DFT results

α-NbO2 (I4_1/a, #88) was studied in revPBE, where its ΔHf equals -2.37 eV per atom. Experiment gives it a formation enthalpy of -796.2 kJ/mol (298 K).
Within RPBE, ScNi (Pm-3m) is found to have a ΔHf of -0.49 eV per atom. When it is measured, the formation enthalpy is -89.3 kJ/mol, or -0.463 eV per atom (give or take 0.024, by direct synthesis calorimetry).
C15 LuIr2 was studied in optB86b-vdW, where its ΔHf equals -0.80 eV per atom.
Li2PbGeS4 (I-42m, #121) was studied in BEEF-vdW, where its ΔHf equals -0.86 eV per atom.
Within r2SCAN0, fluorite TbO2 (Fm-3m) (4f electrons in the valence) is found to have a ΔHf of -3.25 eV per atom. When TbO2 (Fm-3m) is measured, the formation enthalpy is -971.5 kJ/mol (298 K).
AlB2-type YB2 (P6/mmm) was studied in revPBE, where its ΔHf equals -0.57 eV per atom.
Within PET-OMat (a learned potential that was trained on PBE), at its own relaxed structure and not DFT's, L21 Co2TiAl is found to have a ΔHf of -0.62 eV per atom. In the lab, Co2TiAl (Fm-3m) shows a formation enthalpy of -220 kJ/mol, or -0.57 eV/atom (powder, 298 K, high-temperature direct synthesis calorimetry).
Within GGA-PBE, K2CuGa3Se6 (C2/c) is found to have a ΔHf of -0.81 eV per atom.
orthorhombic Cr7C3 was studied in revPBE, where its ΔHf equals -0.08 eV per atom. In experiments on Cr7C3 (Pnma), the formation enthalpy is -0.1546 eV/atom (298 K, adiabatic oxygen combustion calorimetry).
Within GGA-PBEsol, rock-salt RbCl (Fm-3m, #225) is found to have a ΔHf of -1.98 eV per atom. Experimentally, it has a formation enthalpy of -430.5 kJ/mol (298 K, thermochemical table).
Ba3Bi2TeO9 (P-3c1, #165) was studied in r2SCAN+D4, where its ΔHf equals -2.15 eV per atom.
Within r2SCANh, Eu3In2P4 (Pnnm, #58) is found to have a ΔHf of -1.05 eV per atom.